Computed values

Task: estimate the r²SCAN result for Ti₄Sr₄O₁₁ [Amm2].
Answer: volume per atom 13 Å³ per atom

Q: What does HSE06 give for TiBeGe₃O₉ [C2/m]?
A: The volume per atom is 9 Å³ per atom.

Task: estimate the r²SCAN result for Al₃Te₅ [Pmma].
Answer: volume per atom 33 Å³ per atom

Q: What does HSE06 give for M'-TaYO₄ [P2/c]?
A: The volume per atom is 12 Å³ per atom.
Measurements on it find a volume of 12.22 Å³/atom (diffraction).